## AgMg2AlTe4 [I-4, #82]
HSE06 results
volume: 32.3 Å³ per atom

## HgTaO3 [P-4n2, #118]
r²SCAN results
volume: 15.1 Å³ per atom

## RbPd5Sb3 [Cmcm, #63]
r²SCAN results
volume: 21.8 Å³ per atom

## TaSe [R-3m, #166]
rev-vdW-DF2 results
volume: 20.9 Å³ per atom

## K2Cd17 [R-3m, #166]
GGA-PBEsol results
volume: 23.2 Å³ per atom

## Th2GeO6 [Ccce, #68]
HSE06 results
volume: 13.2 Å³ per atom

## sodium cuprate(III) [Cmcm, #63]
r²SCAN+U results
volume: 11.4 Å³ per atom
lab value: NaCuO2 (C2/m): volume = 11.45 Å³/atom (diffraction)

## RbTiO(NO3)3 [P2_1, #4]
r²SCAN+rVV10 results
volume: 13.9 Å³ per atom

## tetragonal lithium metaborate
r²SCAN results
volume: 7.1 Å³ per atom
lab value: LiBO2 (P21/c): volume = 9.26 Å³/atom (diffraction)

## Y4O4S3 [Amm2]
r²SCAN results
volume: 16.9 Å³ per atom

## Sc3AlO [Pm-3m]
r²SCAN results
volume: 16.7 Å³ per atom

## PoTe [Fm-3m, #225]
r²SCAN+rVV10 results
volume: 34.2 Å³ per atom

## YCrMoO6 [P1, #1]
r²SCAN results
volume: 12.8 Å³ per atom

## V2Au3N [P-3m1]
r²SCAN results
volume: 14.0 Å³ per atom

## diyttrium trisulfide [C2/m, #12]
r²SCAN results
volume: 26.2 Å³ per atom
lab value: Y2S3 (P21/m): volume = 23.57 Å³/atom (293 K, diffraction)

## ordered Mg0.5Cd0.5Se2 [P2_1/c, #14]
r²SCAN+rVV10 results
volume: 23.3 Å³ per atom